Relaxed structures from a DFT study of interstitial Ta in ZnS (F-43m)

They can include metastable forms and reference structures, such as a clean host or a free molecule. Learned potentials proposed many of the starting structures, and made any amorphous part.

A periodic cell (S27TaZn27, charge +3, atomic moments summing to 1.4 μB), relaxed in r2SCAN with forces of up to 0.12 eV/Å left:
55
Lattice="-8.0852 0 8.0852 0 8.0852 8.0852 -8.0852 8.0852 0" pbc="T T T"
Zn -2.663 2.665 0.022
Zn -5.45 5.437 0.036
Zn -2.643 0.051 2.645
Zn -8.043 5.438 2.639
Zn -5.374 2.711 2.711
Zn -0.035 2.656 2.666
Zn -2.709 5.381 2.71
Zn -5.432 8.087 2.659
S -4.041 4.039 4.047
S -6.719 6.727 4.04
S -9.44 9.429 4.059
Zn -8.094 8.064 5.32
Zn -5.441 0.051 5.443
Zn -8.055 2.66 5.424
Zn -2.71 2.711 5.379
Zn -5.375 5.382 5.38
Zn -0.042 5.436 5.451
Zn -10.585 5.585 5.542
Zn -5.639 10.634 5.634
S -6.724 4.036 6.731
S -4.032 6.727 6.727
S -12.12 9.436 6.737
S -9.436 12.105 6.74
S -9.344 6.796 6.832
S -6.831 9.295 6.839
Zn -8.085 0.018 8.085
Zn -5.425 2.662 8.066
Zn -8.086 5.299 8.086
Zn -2.634 5.438 8.054
Zn -10.861 8.066 8.077
Zn -5.31 8.066 8.098
Zn -8.084 10.82 8.088
S -6.827 6.798 9.343
S -9.337 9.294 9.338
S -9.445 4.035 9.446
S -14.83 9.441 9.434
S -4.048 9.436 9.439
S -6.732 12.106 9.438
S -9.423 14.833 9.431
S -12.137 6.726 9.451
S -12.096 12.109 9.501
Zn -10.533 10.635 10.538
Zn -5.588 5.582 10.63
Zn -8.076 8.066 10.856
S -9.448 6.728 12.137
S -6.73 9.432 12.12
S -12.128 9.56 12.131
Ta -12.128 12.115 12.129
S -9.478 12.103 12.094
S -12.127 14.758 12.13
S -14.776 12.101 12.167
Zn -10.742 8.09 13.514
S -9.427 9.442 14.828
S -12.159 12.111 14.758
S -14.829 14.832 14.828

A periodic cell (S27TaZn27, charge +1, atomic moments summing to 1.4 μB), relaxed in r2SCAN with forces of up to 0.22 eV/Å left:
55
Lattice="-8.0852 0 8.0852 0 8.0852 8.0852 -8.0852 8.0852 0" pbc="T T T"
Zn -0.044 0.009 0.046
Zn -2.69 2.704 0.019
Zn -5.421 5.45 0.04
Zn -5.396 2.708 2.719
Zn -0.019 2.696 2.695
Zn -2.699 5.396 2.707
Zn -5.404 8.082 2.682
S -6.742 6.725 4.049
S -4.046 4.048 4.055
S -9.456 9.438 4.055
Zn -8.078 8.107 5.33
Zn -2.713 2.707 5.401
Zn -5.397 5.389 5.4
Zn -0.032 5.446 5.433
Zn -13.516 8.086 5.437
Zn -2.681 8.085 5.404
Zn -10.635 5.577 5.582
Zn -5.591 10.622 5.578
S -6.742 4.03 6.749
S -4.042 6.725 6.745
S -9.461 12.143 6.749
S -9.326 6.83 6.811
S -12.137 9.43 6.751
S -6.826 9.364 6.832
Zn -8.087 5.343 8.1
Zn -10.824 8.088 8.092
Zn -5.321 8.109 8.079
Zn -13.504 10.756 8.106
Zn -8.083 10.876 8.087
Zn -10.794 13.479 8.123
S -6.795 6.831 9.341
S -9.318 9.36 9.33
S -9.441 4.046 9.45
S -12.121 6.742 9.454
S -14.845 9.426 9.457
S -4.049 9.443 9.459
S -12.148 12.095 9.515
S -6.742 12.144 9.467
S -9.466 14.811 9.471
Zn -5.573 5.569 10.647
Zn -10.607 10.594 10.602
Zn -8.086 8.086 10.835
Zn -8.12 13.48 10.799
Zn -10.797 16.167 10.798
S -12.001 9.381 11.999
S -9.443 6.74 12.135
S -6.743 9.432 12.146
S -14.9 12.254 12.059
S -9.51 12.097 12.155
S -12.156 14.773 12.171
Ta -12.243 12.021 12.256
Zn -8.105 10.757 13.508
S -9.453 9.426 14.85
S -12.047 12.269 14.903
S -14.862 14.846 14.87

A periodic cell (S27TaZn27, charge -1), relaxed in r2SCAN with forces of up to 0.21 eV/Å left:
55
Lattice="-8.0852 0 8.0852 0 8.0852 8.0852 -8.0852 8.0852 0" pbc="T T T"
Zn -0.089 0.111 0.073
Zn -5.496 5.485 0.067
Zn -10.852 8.088 2.775
Zn -8.081 10.868 2.788
S -4.042 4.043 4.043
S -6.729 6.732 4.002
S -9.446 9.444 4.06
Zn -8.087 8.069 5.328
Zn -5.395 5.409 5.391
Zn -10.783 10.789 5.41
Zn -5.45 0.045 5.455
Zn -10.695 5.451 5.514
Zn -0.061 5.469 5.487
Zn -5.511 10.663 5.522
S -6.723 4.006 6.728
S -9.349 6.7 6.727
S -4.003 6.728 6.729
S -6.745 9.32 6.752
S -12.126 9.442 6.762
S -9.452 12.12 6.776
Zn -10.82 8.002 8.006
Zn -8.022 10.807 8.02
Zn -8.071 5.32 8.088
Zn -5.323 8.068 8.091
Zn -2.791 10.874 8.084
Zn -13.429 10.789 8.158
Zn -10.771 13.446 8.163
S -9.121 9.1 9.124
S -6.71 6.701 9.367
S -9.452 4.052 9.457
S -12.139 6.767 9.454
S -4.057 9.444 9.455
S -14.859 9.502 9.489
S -11.896 11.913 9.487
S -6.78 12.124 9.453
S -9.483 14.87 9.481
Zn -10.379 10.394 10.375
Zn -5.483 5.466 10.71
Zn -10.784 5.428 10.785
Zn -8.008 8.004 10.823
Zn -13.437 8.18 10.782
Zn -5.416 10.791 10.783
Zn -8.167 13.449 10.771
S -11.876 9.496 11.871
S -9.487 11.912 11.889
S -9.451 6.764 12.144
S -6.759 9.441 12.133
Ta -12.154 12.106 12.172
S -12.205 14.919 12.229
S -14.943 12.233 12.259
Zn -10.79 8.177 13.433
Zn -8.158 10.797 13.427
S -9.498 9.511 14.851
S -14.917 14.928 14.909
S -12.268 12.246 14.957

A periodic cell (S27TaZn27, charge +5), relaxed in r2SCAN with forces of up to 0.32 eV/Å left:
55
Lattice="-8.0852 0 8.0852 0 8.0852 8.0852 -8.0852 8.0852 0" pbc="T T T"
Zn -0.198 0.173 0.179
Zn -2.524 2.499 0.175
Zn -5.406 5.393 0.371
Zn -2.519 0.173 2.503
Zn -0.196 2.496 2.504
Zn -5.381 2.719 2.718
Zn -8.061 5.394 2.723
Zn -2.742 5.359 2.719
Zn -5.415 8.042 2.727
S -4.058 4.03 4.045
S -6.74 6.712 4.045
S -9.438 9.41 4.079
Zn -5.405 0.38 5.381
Zn -8.067 2.718 5.4
Zn -2.736 2.719 5.369
Zn -10.414 5.391 5.38
Zn -5.401 5.378 5.385
Zn -0.402 5.402 5.388
Zn -8.056 8.042 5.373
Zn -2.747 8.039 5.39
Zn -5.41 10.396 5.374
S -6.742 4.028 6.725
S -4.06 6.711 6.721
S -9.409 6.769 6.78
S -6.793 9.388 6.777
S -12.092 9.451 6.779
S -9.473 12.07 6.772
Zn -5.417 2.719 8.049
Zn -8.065 5.359 8.042
Zn -2.744 5.389 8.04
Zn -5.391 8.037 8.035
Zn -10.767 8.103 8.102
Zn -8.117 10.756 8.102
S -9.443 4.065 9.425
S -6.805 6.771 9.386
S -14.793 9.41 9.431
S -9.448 9.429 9.424
S -4.096 9.41 9.418
S -12.1 12.071 9.395
S -9.444 14.762 9.425
S -12.09 6.77 9.461
S -6.788 12.069 9.46
Zn -5.398 5.4 10.387
Zn -8.125 8.108 10.742
Zn -10.77 10.758 10.753
S -9.483 6.772 12.061
S -12.094 9.387 12.075
S -6.799 9.455 12.069
S -9.411 12.069 12.081
S -14.793 12.148 12.166
S -12.172 14.765 12.157
Ta -13.49 13.462 13.465
S -9.45 9.411 14.773
S -12.188 12.143 14.768
S -14.799 14.765 14.782

A periodic cell (S27TaZn27, charge +2, atomic moments summing to 2.1 μB), relaxed in r2SCAN with forces of up to 0.13 eV/Å left:
55
Lattice="-8.0852 0 8.0852 0 8.0852 8.0852 -8.0852 8.0852 0" pbc="T T T"
Zn -2.679 2.672 0.006
Zn -5.431 5.423 0.017
Zn -2.66 0.017 2.666
Zn -5.383 2.704 2.706
Zn -8.069 5.424 2.654
Zn -2.701 5.382 2.705
Zn -5.417 8.079 2.67
Zn -8.095 10.754 2.681
S -4.041 4.036 4.046
S -6.732 6.724 4.04
S -9.435 9.427 4.048
Zn -8.082 8.081 5.329
Zn -5.425 0.02 5.43
Zn -8.079 2.67 5.409
Zn -2.7 2.704 5.381
Zn -5.385 5.384 5.383
Zn -0.02 5.421 5.435
Zn -2.673 8.084 5.414
Zn -10.605 5.587 5.549
Zn -5.572 10.622 5.585
S -6.73 4.028 6.731
S -4.035 6.719 6.731
S -12.122 9.433 6.733
S -9.439 12.115 6.739
S -9.342 6.806 6.83
S -6.811 9.332 6.825
Zn -8.083 0.012 8.085
Zn -5.412 2.667 8.077
Zn -8.086 5.306 8.087
Zn -2.657 5.419 8.076
Zn -10.849 8.079 8.086
Zn -5.314 8.078 8.088
Zn -8.085 10.83 8.087
S -6.825 6.809 9.345
S -9.44 4.026 9.443
S -12.13 6.721 9.444
S -9.351 9.332 9.354
S -14.827 9.432 9.436
S -4.041 9.431 9.444
S -6.732 12.115 9.44
S -9.424 14.83 9.427
S -12.121 12.125 9.463
Zn -5.571 5.584 10.628
Zn -10.599 10.62 10.586
Zn -8.087 8.079 10.85
S -9.44 6.723 12.138
S -6.732 9.429 12.129
S -12.13 9.464 12.125
Ta -12.127 12.132 12.129
S -9.458 12.126 12.111
S -12.128 14.8 12.134
S -14.795 12.122 12.15
S -9.43 9.43 14.827
S -12.14 12.134 14.798
S -14.831 14.826 14.83

A periodic cell (S27TaZn27, charge +4, atomic moments summing to 0.7 μB), relaxed in r2SCAN with forces of up to 0.18 eV/Å left:
55
Lattice="-8.0852 0 8.0852 0 8.0852 8.0852 -8.0852 8.0852 0" pbc="T T T"
Zn -0.17 0.143 0.14
Zn -2.557 2.528 0.131
Zn -5.429 5.405 0.217
Zn -2.55 0.146 2.539
Zn -0.158 2.534 2.548
Zn -5.392 2.738 2.688
Zn -8.052 5.39 2.694
Zn -2.763 5.36 2.681
Zn -5.419 8.027 2.692
S -4.062 4.033 4.036
S -6.742 6.71 4.039
S -9.438 9.414 4.082
Zn -5.399 0.359 5.382
Zn -8.066 2.715 5.396
Zn -2.737 2.72 5.373
Zn -10.43 5.391 5.386
Zn -5.399 5.382 5.386
Zn -0.378 5.382 5.37
Zn -8.059 8.044 5.377
Zn -2.744 8.037 5.386
Zn -5.402 10.418 5.385
S -6.741 4.032 6.729
S -4.06 6.712 6.732
S -9.384 6.756 6.797
S -6.779 9.368 6.79
S -12.103 9.471 6.791
S -9.491 12.082 6.781
Zn -5.417 2.735 8.074
Zn -8.046 5.36 8.076
Zn -2.755 5.386 8.072
Zn -5.391 8.027 8.073
Zn -10.769 8.1 8.091
Zn -8.119 10.754 8.091
S -9.445 4.05 9.423
S -12.118 6.748 9.407
S -6.777 6.746 9.441
S -14.806 9.412 9.426
S -9.451 9.428 9.426
S -4.086 9.415 9.423
S -12.118 12.087 9.442
S -6.773 12.092 9.411
S -9.445 14.775 9.425
Zn -5.38 5.404 10.543
Zn -8.124 8.107 10.752
Zn -10.771 10.757 10.77
S -9.503 6.755 12.047
S -12.112 9.365 12.066
S -6.785 9.47 12.061
S -9.392 12.082 12.076
S -14.865 12.065 12.213
S -12.088 14.845 12.219
Ta -13.486 13.463 13.457
S -12.112 12.077 14.725
S -14.877 14.834 14.711
S -9.449 9.409 14.767

A periodic cell (S27TaZn27, charge +4, atomic moments summing to 0.7 μB), relaxed in r2SCAN with forces of up to 0.15 eV/Å left:
55
Lattice="-8.0852 0 8.0852 0 8.0852 8.0852 -8.0852 8.0852 0" pbc="T T T"
Zn -5.391 5.385 0.01
Zn -2.706 5.436 2.743
Zn -5.392 8.1 2.735
S -4.112 4.089 4.02
S -6.765 6.724 4.014
S -9.6 9.388 4.059
Zn -2.733 3.06 5.439
Zn -5.416 5.447 5.397
Ta -10.977 8.081 5.386
Zn -7.899 8.104 5.37
Zn -2.719 8.088 5.388
Zn -5.395 10.736 5.372
S -6.783 4.052 6.704
S -4.061 6.736 6.726
S -9.57 6.764 6.686
S -6.767 9.456 6.749
S -9.383 12.178 6.784
S -12.038 9.538 6.86
Zn -5.419 8.066 8.021
Zn -2.711 10.732 8.042
Zn -2.729 5.42 8.058
Zn -8.065 10.815 8.108
Zn -5.568 2.837 8.215
Zn -7.992 5.228 8.24
Zn -10.797 8.147 8.444
S -9.521 4.031 9.434
S -6.784 6.759 9.413
S -14.851 9.397 9.439
S -4.122 9.443 9.375
S -12.127 12.125 9.431
S -6.723 12.14 9.422
S -9.386 14.778 9.373
S -12.172 6.716 9.472
S -9.372 9.485 9.493
Zn -2.729 8.045 10.416
Zn -7.938 2.885 10.592
Zn -5.566 5.261 10.643
Zn -5.406 10.811 10.75
Zn -8.071 13.463 10.749
Zn -8.115 8.072 10.819
Zn -10.813 10.766 10.8
S -12.04 14.686 12.02
S -9.446 6.747 12.141
S -12.137 9.424 12.128
S -6.748 9.464 12.085
S -9.37 12.065 12.075
S -14.852 12.116 12.163
Zn -10.786 13.112 13.433
Zn -8.117 5.438 13.469
Zn -5.687 8.088 13.459
Zn -8.112 10.733 13.485
S -9.448 9.413 14.81
S -12.182 12.08 14.841
S -14.827 14.79 14.846
Zn -8.111 8.097 16.124

A periodic cell (S27TaZn27, charge +4, atomic moments summing to 0.7 μB), relaxed in r2SCAN with forces of up to 0.11 eV/Å left:
55
Lattice="-8.0852 0 8.0852 0 8.0852 8.0852 -8.0852 8.0852 0" pbc="T T T"
Zn -8.069 8.097 0.041
Zn -5.414 8.087 2.7
Zn -8.07 10.755 2.696
Zn -8.139 5.443 2.793
Zn -10.749 8.043 2.755
Zn -5.163 2.863 2.869
S -6.718 6.726 4.07
S -9.411 9.414 4.059
S -3.954 4.101 4.165
Zn -10.789 5.379 5.41
Zn -5.447 5.381 5.423
Zn -13.432 8.02 5.439
Zn -8.128 8.016 5.37
Zn -10.78 10.676 5.396
Zn -8.125 2.74 5.458
S -3.949 6.631 6.688
S -9.563 12.208 6.655
S -6.726 4.02 6.769
S -9.429 6.711 6.755
S -12.139 9.421 6.763
S -6.701 9.393 6.859
Zn -8.08 11.131 7.762
Zn -13.418 5.442 8.035
Zn -5.153 7.904 7.955
Zn -10.888 7.955 7.996
Zn -10.728 2.737 8.063
Zn -8.125 5.337 8.059
Zn -13.5 10.751 8.121
Zn -10.776 13.477 8.196
S -6.739 6.824 9.443
Ta -6.921 9.431 9.444
S -12.145 12.105 9.444
S -9.418 4.021 9.463
S -12.137 6.718 9.473
S -14.819 9.415 9.459
S -9.273 9.375 9.514
S -4.142 9.42 9.452
S -6.714 12.033 9.479
S -9.416 14.817 9.459
Zn -10.786 5.354 10.733
Zn -10.893 10.883 10.919
Zn -13.433 13.434 10.857
Zn -8.197 7.775 11.106
S -6.744 9.416 12.042
S -12.143 9.4 12.15
S -14.84 12.109 12.144
S -12.121 14.808 12.148
S -9.428 12.114 12.159
S -9.564 6.606 12.265
Zn -13.418 10.841 13.44
Zn -10.783 8.153 13.522
Zn -16.121 13.466 13.499
S -12.124 12.11 14.85
S -14.84 14.816 14.845
S -9.414 9.415 14.854

A periodic cell (S27TaZn27, atomic moments summing to 0.7 μB), relaxed in r2SCAN with forces of up to 0.22 eV/Å left:
55
Lattice="-8.0852 0 8.0852 0 8.0852 8.0852 -8.0852 8.0852 0" pbc="T T T"
Zn -2.736 5.425 2.727
Zn -5.42 8.085 2.727
Zn -10.771 8.187 2.81
S -6.888 6.71 3.919
S -4.073 3.994 4.007
S -9.403 9.486 4.115
Zn -5.617 5.235 5.18
Zn -2.737 2.687 5.397
Zn -8.075 8.083 5.398
Zn -5.39 10.739 5.442
Zn -8.113 13.468 5.44
S -4.502 6.965 6.11
S -6.789 4.025 6.748
S -9.458 6.743 6.731
S -12.168 9.416 6.736
S -9.428 12.043 6.725
S -6.765 9.416 6.791
Ta -3.095 7.58 7.776
Zn -2.868 5.124 7.986
Zn -8.027 0.102 8.101
Zn -5.433 2.673 8.078
Zn -10.759 2.921 8.126
Zn -8.113 5.423 8.079
Zn -10.817 8.081 8.087
Zn -8.12 10.737 8.079
Zn -5.436 13.513 8.086
Zn -5.574 8.001 8.212
S -12.164 6.739 9.45
S -9.471 9.417 9.434
S -6.783 12.118 9.396
S -9.394 4.126 9.508
S -6.835 6.691 9.536
S -14.815 9.479 9.483
S -3.911 9.572 9.46
S -12.218 12.039 9.478
S -9.387 15.045 9.505
Zn -8.196 13.441 10.688
Zn -8.143 8.098 10.787
Zn -16.162 10.827 10.83
Zn -10.808 10.78 10.754
Zn -5.452 10.782 10.751
Zn -13.489 13.462 10.807
S -9.397 6.714 12.122
S -6.778 9.435 12.118
S -12.137 9.485 12.084
S -9.488 12.13 12.106
S -12.152 14.856 12.114
S -14.81 12.124 12.205
Zn -10.696 8.149 13.292
Zn -8.107 10.825 13.436
Zn -5.43 8.089 13.468
Zn -10.812 13.512 13.455
S -12.159 12.18 14.818
S -14.868 14.858 14.837
S -9.451 9.553 14.894

A periodic cell (S27TaZn27, charge -1), relaxed in r2SCAN with forces of up to 0.30 eV/Å left:
55
Lattice="-8.0852 0 8.0852 0 8.0852 8.0852 -8.0852 8.0852 0" pbc="T T T"
Zn -5.347 2.67 2.744
Zn -2.704 5.394 2.706
Zn -8.094 10.769 2.709
Zn -2.757 0.025 2.757
Zn -5.402 8.072 2.797
S -4.047 4.042 4.073
S -6.794 6.656 4.068
S -9.437 9.406 4.068
Zn -5.395 0.053 5.382
Zn -2.731 2.658 5.373
Zn -5.416 5.382 5.433
Zn -8.086 8.047 5.408
Zn -2.802 8.07 5.404
Zn -5.392 10.685 5.389
S -9.361 12.202 6.371
S -6.765 4.005 6.767
S -4.044 6.649 6.815
S -9.456 6.708 6.752
S -12.137 9.428 6.763
S -6.776 9.389 6.784
Zn -13.25 5.48 8.003
Zn -8.071 0.196 8.072
Zn -8.105 5.376 8.105
Zn -5.403 8.042 8.086
Zn -10.793 8.059 8.088
Zn -13.505 10.771 8.12
Zn -2.711 10.772 8.091
Zn -8.209 10.546 8.201
Zn -10.965 13.322 8.27
Ta -8.373 13.104 8.405
S -4.066 9.409 9.439
S -6.342 12.256 9.407
S -9.398 15.126 9.416
S -9.451 4.018 9.451
S -6.752 6.711 9.458
S -12.103 6.78 9.472
S -9.541 9.26 9.526
S -14.799 9.429 9.482
S -12.29 11.994 9.587
Zn -9.916 11.613 9.929
Zn -8.094 8.071 10.784
Zn -13.503 13.464 10.802
Zn -8.234 13.317 10.989
S -9.47 6.784 12.106
S -6.763 9.441 12.127
S -14.791 12.08 12.113
S -12.169 9.379 12.169
S -12.165 14.817 12.163
S -9.577 12.007 12.299
Zn -8.021 5.46 13.243
Zn -8.119 10.77 13.51
Zn -10.808 13.467 13.505
S -9.483 9.427 14.801
S -12.12 12.083 14.794
S -14.851 14.822 14.84

A periodic cell (S27TaZn27, charge -1, atomic moments summing to 1.2 μB), relaxed in r2SCAN with forces of up to 0.24 eV/Å left:
55
Lattice="-8.0852 0 8.0852 0 8.0852 8.0852 -8.0852 8.0852 0" pbc="T T T"
Zn -5.416 2.697 2.745
Zn -2.694 5.383 2.721
Zn -8.095 10.744 2.725
Zn -2.853 0.078 2.774
Zn -5.377 8.095 2.785
S -6.737 6.646 4.048
S -4.068 4.038 4.071
S -9.471 9.407 4.074
Zn -5.407 0.058 5.396
Zn -2.767 2.645 5.371
Zn -10.81 5.394 5.42
Zn -5.436 5.372 5.447
Zn -8.095 8.023 5.353
Zn -2.796 8.085 5.398
S -9.182 11.855 6.462
S -6.672 9.309 6.668
S -6.779 4.013 6.78
S -9.454 6.727 6.75
S -4.096 6.702 6.774
S -12.153 9.433 6.781
Zn -13.262 5.409 8.037
Zn -8.087 0.08 8.096
Zn -8.122 5.381 8.114
Zn -5.423 8.033 8.108
Zn -10.778 8.09 8.105
Zn -8.01 10.508 8.057
Zn -13.513 10.786 8.143
Zn -2.705 10.754 8.096
Zn -2.901 5.369 8.212
Ta -8.478 13.271 8.304
S -6.518 12.108 9.274
S -9.432 9.378 9.438
S -4.118 9.441 9.437
S -9.453 4.003 9.465
S -6.788 6.729 9.473
S -12.097 6.751 9.473
S -14.803 9.416 9.471
S -12.296 12.077 9.548
S -9.297 15.17 9.716
Zn -9.932 11.692 9.887
Zn -5.451 5.389 10.821
Zn -8.137 8.085 10.814
Zn -8.261 13.418 10.991
S -12.084 9.405 12.095
S -14.81 12.087 12.13
S -9.457 6.732 12.161
S -6.786 9.444 12.153
S -12.19 14.822 12.179
S -9.555 12.045 12.274
Zn -8.053 5.416 13.39
Zn -13.417 10.69 13.397
Zn -8.148 10.774 13.531
S -9.468 9.387 14.838
S -12.1 12.061 14.784
S -14.78 14.804 14.854

A periodic cell (S27TaZn27, atomic moments summing to 0.7 μB), relaxed in r2SCAN with forces of up to 0.21 eV/Å left:
55
Lattice="-8.0852 0 8.0852 0 8.0852 8.0852 -8.0852 8.0852 0" pbc="T T T"
Zn -5.417 2.673 2.75
Zn -2.702 5.38 2.702
Zn -8.092 10.766 2.709
Zn -2.838 0.11 2.811
Zn -5.372 8.073 2.788
S -6.767 6.64 4.036
S -4.079 4.043 4.059
S -9.446 9.431 4.088
Zn -5.407 0.055 5.398
Zn -8.133 2.689 5.448
Zn -2.777 2.655 5.37
Zn -10.808 5.422 5.448
Zn -5.434 5.378 5.442
Zn -8.093 8.019 5.366
Zn -2.791 8.057 5.4
S -9.218 11.986 6.481
S -6.639 9.296 6.651
S -6.77 4.014 6.775
S -4.029 6.63 6.805
S -9.447 6.741 6.774
S -12.156 9.438 6.779
Zn -13.272 5.412 8.029
Zn -7.989 10.514 7.992
Zn -8.046 0.209 8.081
Zn -5.439 2.695 8.13
Zn -8.111 5.38 8.113
Zn -5.377 8.011 8.1
Zn -10.775 8.111 8.115
Zn -2.704 10.769 8.093
Zn -11.061 13.319 8.304
Ta -8.496 13.284 8.405
S -6.534 12.076 9.236
S -9.401 9.42 9.412
S -4.103 9.441 9.439
S -9.45 4.011 9.455
S -6.775 6.737 9.462
S -12.102 6.752 9.453
S -14.784 9.425 9.498
S -12.324 11.983 9.629
S -9.355 15.217 9.566
Zn -9.96 11.658 9.973
Zn -5.452 5.408 10.812
Zn -8.131 8.094 10.793
Zn -8.301 13.391 11.033
S -9.458 6.734 12.129
S -12.071 9.369 12.096
S -14.778 12.065 12.117
S -6.788 9.438 12.154
S -12.182 14.825 12.177
S -9.584 12.028 12.316
Zn -8.02 5.396 13.281
Zn -13.376 10.682 13.39
S -9.484 9.403 14.816
S -12.103 12.078 14.787
S -14.866 14.79 14.862

A periodic cell (S27TaZn27, atomic moments summing to 1.9 μB), relaxed in r2SCAN with forces of up to 0.23 eV/Å left:
55
Lattice="-8.0852 0 8.0852 0 8.0852 8.0852 -8.0852 8.0852 0" pbc="T T T"
Zn -2.69 5.39 2.703
Zn -8.091 10.761 2.708
Zn -2.84 0.076 2.822
Zn -5.357 2.657 2.768
Zn -8.214 5.449 2.978
S -4.052 4.043 4.066
S -6.69 6.716 4.082
S -9.441 9.401 4.072
Zn -2.791 2.604 5.344
Zn -5.407 0.043 5.389
Zn -8.091 8.037 5.4
Zn -2.775 8.096 5.384
Zn -5.406 5.366 5.45
S -9.257 11.908 6.472
S -6.657 9.322 6.691
S -6.774 4.017 6.757
S -9.457 6.714 6.754
S -4.045 6.689 6.783
S -12.164 9.419 6.777
Zn -8.049 10.485 8.036
Zn -8.081 0.118 8.084
Zn -5.447 2.686 8.115
Zn -13.318 5.402 8.061
Zn -8.115 5.372 8.108
Zn -5.396 8.024 8.116
Zn -10.795 8.072 8.102
Zn -2.699 10.77 8.092
Zn -2.966 5.348 8.266
Ta -8.459 13.253 8.303
S -9.448 9.371 9.436
S -4.078 9.424 9.442
S -6.582 12.091 9.373
S -9.451 4.009 9.459
S -12.12 6.742 9.469
S -6.78 6.725 9.457
S -14.806 9.411 9.475
S -12.316 12.047 9.556
S -9.355 15.111 9.63
Zn -9.987 11.655 9.893
Zn -5.471 5.391 10.823
Zn -8.125 8.081 10.797
Zn -13.417 8.136 10.863
S -9.458 6.739 12.144
S -12.054 9.439 12.101
S -6.776 9.433 12.14
S -14.811 12.076 12.136
S -9.513 12.077 12.207
S -12.189 14.8 12.176
Zn -8.057 5.41 13.352
Zn -13.408 10.692 13.404
Zn -8.132 10.777 13.498
Zn -10.813 13.461 13.506
S -9.467 9.412 14.821
S -12.123 12.072 14.805
S -14.81 14.802 14.85

A periodic cell (S27TaZn27, charge +4, atomic moments summing to 0.7 μB), relaxed in r2SCAN with forces of up to 0.12 eV/Å left:
55
Lattice="-8.0852 0 8.0852 0 8.0852 8.0852 -8.0852 8.0852 0" pbc="T T T"
Zn -5.373 2.728 2.799
S -4.005 4.092 4.042
S -6.807 6.768 4.032
Ta -9.422 6.99 4.039
S -9.367 9.303 4.093
Zn -8.018 2.697 5.441
Zn -5.404 0.091 5.466
Zn -2.791 2.86 5.534
Zn -5.33 5.384 5.451
Zn -7.756 8.214 5.713
S -6.71 4.072 6.745
S -9.423 6.757 6.653
S -4.012 6.783 6.743
S -9.382 12.182 6.747
S -12.103 9.467 6.759
S -6.603 9.604 6.863
Zn -7.983 0.096 8.041
Zn -2.721 5.383 8.05
Zn -10.665 2.72 8.091
Zn -5.356 2.752 8.093
Zn -8.005 5.383 8.126
Zn -13.435 5.484 8.097
Zn -5.372 8.076 8.081
Zn -10.804 8.166 8.136
Zn -8.137 10.831 8.128
S -4.125 9.585 9.34
S -9.417 4.089 9.447
S -12.09 6.764 9.449
S -6.71 6.783 9.442
S -14.786 9.476 9.439
S -6.613 12.069 9.371
S -12.093 12.165 9.448
S -9.401 9.446 9.454
S -9.355 14.827 9.541
Zn -3.053 8.059 10.388
Zn -7.916 2.881 10.662
Zn -5.404 5.382 10.735
Zn -13.399 8.175 10.728
Zn -7.872 13.267 10.667
Zn -10.73 5.461 10.807
Zn -8.066 8.111 10.808
Zn -10.785 10.785 10.752
S -9.403 6.777 12.141
S -6.712 9.446 12.146
S -12.087 9.452 12.138
S -9.402 12.244 12.145
S -14.788 12.179 12.163
S -12.002 14.825 12.176
Zn -13.419 10.822 13.414
Zn -8.068 5.47 13.469
Zn -10.734 8.114 13.472
Zn -10.886 13.267 13.66
S -9.399 9.448 14.831
S -14.787 14.846 14.834
S -12.167 12.063 14.927

A periodic cell (S27TaZn27, charge +4, atomic moments summing to 0.7 μB), relaxed in r2SCAN with forces of up to 0.18 eV/Å left:
55
Lattice="-8.0852 0 8.0852 0 8.0852 8.0852 -8.0852 8.0852 0" pbc="T T T"
Zn -8.148 10.664 2.693
Zn -2.659 5.249 2.78
Zn -5.483 8.067 2.781
S -4.112 3.97 4.046
S -6.753 6.58 4.033
S -9.478 9.313 4.051
Zn -2.87 2.493 5.283
Zn -8.223 7.833 5.28
Zn -5.458 5.266 5.449
Zn -2.744 8.025 5.523
S -6.753 9.209 6.7
S -9.528 12.008 6.719
S -6.78 3.95 6.799
S -4.084 6.602 6.764
S -9.482 6.656 6.813
S -12.156 9.331 6.807
Zn -6.443 12.424 7.275
Zn -12.814 6.006 7.892
Ta -8.201 10.554 7.939
Zn -8.12 5.283 8.125
Zn -10.699 8.125 8.131
Zn -13.542 10.699 8.122
Zn -5.344 7.867 8.207
Zn -2.708 10.661 8.205
Zn -10.932 13.441 8.227
Zn -8.174 16.122 8.207
S -9.466 3.955 9.475
S -6.805 6.637 9.483
S -14.855 9.339 9.471
S -4.098 9.317 9.464
S -6.948 11.853 9.499
S -12.19 12.007 9.49
S -9.483 14.699 9.462
S -9.408 9.429 9.611
S -11.935 6.87 9.668
Zn -13.527 13.389 10.795
Zn -10.83 16.062 10.799
Zn -8.026 7.933 10.934
Zn -5.374 10.575 10.9
Zn -10.908 10.809 10.95
Zn -8.243 13.417 10.892
S -12.182 14.717 12.149
S -9.504 6.694 12.208
S -12.154 9.335 12.216
S -6.793 9.35 12.238
S -14.883 12.027 12.152
S -9.475 12.029 12.246
Zn -8.091 5.393 13.352
Zn -13.474 10.725 13.4
Zn -13.439 16.131 13.45
Zn -10.789 13.463 13.47
Zn -8.136 10.697 13.6
S -9.48 9.341 14.915
S -12.186 12.088 14.921
S -14.817 14.726 14.907
